PBEsol run on wurtzite HgTe, (101̄0) surface, 8.0 Å film finished: electron affinity = 4.21 eV; vs experiment: HgTe (F-43m): electron affinity 5.5 eV
PBE run on orthorhombic perovskite BaZrS₃, (100) surface, 10.8 Å film finished: electron affinity = 4.76 eV
LDA run on magnesium zinc chloride MgZnCl₄ in No. 12, 2D sheet, 2 layers finished: electron affinity = 3.31 eV
PBE0@PBE run on magnesium zinc selenide MgZnSe₂ in No. 156, (112̄0) surface, 8.2 Å film finished: electron affinity = 3.00 eV
PBEsol run on wurtzite InSb, (101̄0) surface, 15.9 Å film finished: electron affinity = 4.14 eV; vs experiment: InSb (F-43m): electron affinity 4.59 eV
PBE run on indium nitride InN, (112̄0) surface, 7.1 Å film finished: electron affinity = 4.82 eV; vs experiment: InN (P63mc): electron affinity 5.8 eV (approximate)
MS2 run on 1T-HfS2 in P-3m1, sheet, 2 layers finished: electron affinity = 5.22 eV
PBE+D3(BJ) run on corundum-type In₂O₃ in No. 167, (0001) surface, 4.9 Å film finished: electron affinity = 4.32 eV; vs experiment: In2O3 (Ia-3): electron affinity 4.5 eV